Calculated properties

compound & symmetry & system & method & remark & result & observed \\
\hline
Mo$_2$WS$_6$ & - & two-dimensional crystal, +1.2% biaxial strain in its plane & TPSS & - & ionization potential (IP) 5.83 eV & - \\
R8 Ge & - & - & Tersoff (force field) & doubtful: it relaxed to a cell whose proportions differ from the given one's by over 8% & average volume per atom 20.7 Å3/atom & Ge (Fd-3m): volume 22.63 Å³/atom (298 K, diffraction) \\
Sn3SiGe4 & P3m1 & - & DFT (PBEsol) & - & N(E) within ~0.2 eV of E$_F$ 0.184 states/eV per atom & - \\
Si$_3$GeSn$_2$ & Imm2, #44 & +0.8% uniaxial strain along [001] & SCAN & - & average volume per atom 24.9 Å3/atom & - \\
rock-salt ScN & Fm$\bar{3}$m, #225 & - & DFT (PBEsol) & - & aggregate compressional wave velocity V$_P$ 9.985 km s⁻¹; speed of sound (shear waves, polycrystal) 6.176 km s⁻¹; Debye temperature from elastic constants 906.8 K & Debye temperature 721 K \\
Hf$_2$GeSiTe$_8$ & Pmmm, #47 & - & DFT (r2SCAN) & - & crystallographic density D$_x$ 6.550 g/cm^3; mean nearest-neighbour distance 2.791 angstrom; lattice parameter along the a axis 4.144 angstrom; unit-cell edge length b 9.505 angstrom; lattice parameter c 9.518 angstrom; mean bond length between the Hf site and its 6 nearest neighbours 2.833 angstrom & - \\
Sr2HfSnO6 & I4/m & - & PBE0 & - & calculated E$_g$ 6.68 eV & - \\
AuInO & P4/mmm, #123 & - & DFT (PBEsol) & - & softest optical mode frequency at q = 0 (negative if unstable) -49.47 cm⁻¹ & - \\
chalcopyrite InLiSe$_2$ & I$\bar{4}$2d, #122 & - & HSE06@PBE & - & calculated E$_g$ 2.33 eV & InLiSe2 (Pna21): band gap 2.83 eV (300 K, UV-vis-NIR transmission) \\
ordered Hf$_{0.5}$Zr$_{0.5}$Se$_2$ & Pc, #7 & +2% biaxial strain in the (010) plane, other dimensions held & PET-OMat-S (machine-learned potential) & - & E$_{strain}$ 9.577 meV/atom; average in-plane stress (σ$_{xx}$ + σ$_{yy}$)/2 (tensile > 0) 3.134 GPa & - \\
hexagonal NbWTe4 & P-6m2 & ε_biax = -1% in the (0001) plane & rev-vdW-DF2 & - & ε$_{zz}$ (z normal to the (0001) plane) 0.790 % & - \\
SnSiO4 & P21 & - & r²SCAN+D3(BJ) & - & effective mass of electrons 0.54 mₑ & - \\
GaIn$_2$P$_3$ & I$\bar{4}$m2, #119 & - & MACE-MPA-0 (machine-learned potential) & - & compression modulus 71 GPa & - \\
Ca2LuTaO6 & P4/mmm & - & SevenNet-0 (machine-learned potential) & - & E$_f$ -3.02 eV per atom & - \\
SiTi & Fm$\bar{3}$m, #225 & -1% biaxial strain in the (001) plane & PET-MAD-S 1.6 (machine-learned potential) & - & average volume per atom 15.9 Å3/atom & - \\
zinc-blende Sn$_{0.5}$Ge$_{0.5}$ & - & - & revPBE & doubtful & N(E) within ~0.2 eV of E$_F$ 0.049 states/eV per atom & - \\
CuInSnO4 & Pmc21 & - & DFT (r2SCAN) & - & average volume per atom 12.0 Å3/atom & - \\
ordered Hf$_{0.5}$Zr$_{0.5}$SnTe$_4$ & - & two-dimensional structure & DFT (LDA) & - & work function φ 5.33 eV & - \\
Pb$_3$SSe$_2$ & Immm, #71 & - & SevenNet-0 (machine-learned potential) & - & average volume per atom 29.1 Å3/atom & - \\
ordered W$_{0.5}$Mo$_{0.5}$Te$_2$ & Pm, #6 & +3% biaxial strain in the (001) plane & PBE+D3(BJ) & - & largest Te–ligand distance in the first coordination shell 2.868 angstrom; ε$_{zz}$ (z normal to the (001) plane) -2.530 % & - \\
Ir$_6$WNb & P$\bar{6}$m2, #187 & +1% uniaxial strain along [0001] & DFT (PBEsol) & - & lattice parameter along the a axis 5.489 angstrom; lattice parameter c 4.446 angstrom; crystallographic density D$_x$ 20.47 g/cm^3; mean nearest-neighbour distance 2.717 angstrom; minimum first-shell distance around Ir 2.698 angstrom; largest Ir–ligand distance in the first coordination shell 2.791 angstrom & - \\
ordered Si$_{0.5}$Sn$_{0.5}$ & P6$_3$/mmc, #194 & - & rSCAN & - & Fermi velocity averaged over the Fermi surface 10.92 10⁵ m/s & - \\
NaH & Fm$\bar{3}$m, #225 & +0.5% biaxial strain in the (001) plane & HSE06@PBE & - & calculated E$_g$ 4.83 eV & - \\
ordered Ga$_{0.6}$Al$_{0.4}$Sb & R3m, #160 & - & DFT (r2SCAN) & - & average volume per atom 29.1 Å3/atom & - \\
TaYO$_4$ & I$\bar{4}$m2, #119 & - & MACE-MPA-0 (machine-learned potential) & without LO-TO splitting & highest optical phonon frequency at Γ 671 cm⁻¹ & TaYO4 (M fergusonite (monoclinic)): highest zone-centre phonon 825 cm⁻¹ (Raman-active modes only, Raman spectroscopy) \\
SnVSe$_4$ & P$\bar{3}$m1, #164 & - & DFT (LDA) & - & magnetization M 0.18 μB per atom & - \\
Zn$_2$ScSe$_3$F & P$\bar{6}$m2, #187 & - & DFT (r2SCAN) & - & calculated E$_g$ (direct) 1.627 eV & - \\
Fe$_3$Co$_3$Mg$_2$C$_2$ & P$\bar{4}$m2, #115 & - & DFT (r2SCAN) & - & magnetization M 1.04 μB per atom & - \\
AgNaClBr & R3m, #160 & - & PBE+D3 & - & effective mass of electrons 0.30 mₑ & - \\
Hg$_3$PbSe$_2$Te$_2$ & Pm, #6 & - & WC & doubtful: it includes the strain energy of another functional's geometry & E$_f$ -0.16 eV per atom & - \\
zinc-blende Si$_{0.5}$Ge$_{0.5}$ & - & - & DFT (PBE) & - & ΔE relative to Cm 8.36 meV/atom & - \\
TaLiO$_3$ & R$\bar{3}$c, #167 & at 4 GPa & DFT (PBEsol) & - & lattice parameter along the a axis 5.141 angstrom; lattice parameter c 13.56 angstrom; crystallographic density D$_x$ 7.571 g/cm^3; mean nearest-neighbour distance 1.938 angstrom & TaLiO3 (trigonal, R-3c) at ambient pressure: a = 5.22, c = 13.763 Å; TaLiO3 (trigonal, R3c) at ambient pressure: density 7.45 g/cm³ (single crystal, 298 K) \\